[revTPSS] Cr3Si-type AlNb3: lattice parameter along the a axis = 5.158 Å; vs measured: a = 5.18 Å (24.2 at.% Al)
[BLYP] K4GeP4S12 in C2/c, monoclinic (remark: it relaxed far from the starting structure): lattice parameter along the a axis = 14.077 Å, b lattice parameter = 8.472 Å, unit-cell edge length c = 24.983 Å, unit cell parameter beta = 104.33 deg
[vdW-DF3-opt2] Au2Ti in I4/mmm, tetragonal: lattice parameter along the a axis = 3.436 Å, unit-cell edge length c = 8.537 Å; vs measured: a = 3.43, c = 8.538 Å (diffraction)
[B3LYP] Tl3AsS4 in Pnma, orthorhombic (remark: it relaxed far from the starting structure): lattice parameter along the a axis = 9.776 Å, b lattice parameter = 11.602 Å, unit-cell edge length c = 9.553 Å; vs measured: a = 8.894, b = 10.855, c = 9.079 Å (diffraction, on the paper's own axes)
[r2SCAN] D019 Al3La: lattice parameter along the a axis = 6.733 Å; vs measured: a = 6.667, c = 4.616 Å (hexagonal, precipitate in Ti alloy)
[PBE0] Yb2Ni12P7 in P-6: lattice parameter along the a axis = 8.990 Å, unit-cell edge length c = 3.614 Å; vs measured: a = 9.051, c = 3.658 Å (diffraction)
[revPBE] LuN in Fm-3m: lattice parameter along the a axis = 4.791 Å; vs measured: a = 4.76 Å
[PBEsol] beta-NaFeO2-type ZnGeN2: lattice parameter along the a axis = 5.446 Å, b lattice parameter = 6.409 Å, unit-cell edge length c = 5.187 Å; vs measured: a = 5.454, b = 6.441, c = 5.194 Å (diffraction, on the paper's own axes)
[vdW-DF2] AgHf in P4/nmm, tetragonal: lattice parameter along the a axis = 3.503 Å, unit-cell edge length c = 6.899 Å
[optB88-vdW] V2CAs MAX phase: lattice parameter along the a axis = 3.118 Å, unit-cell edge length c = 11.347 Å; vs measured: a = 3.11, c = 11.3 Å (MAX phase)
[rev-vdW-DF2] rock-salt ZrN: lattice parameter along the a axis = 4.578 Å; vs measured: a = 4.61 Å (rock salt)
[vdW-DF-cx] Pb2KCl5 in P21/c, monoclinic (remark: it relaxed far from the starting structure): lattice parameter along the a axis = 8.829 Å, b lattice parameter = 7.862 Å, unit-cell edge length c = 12.416 Å, unit cell parameter beta = 90.03 deg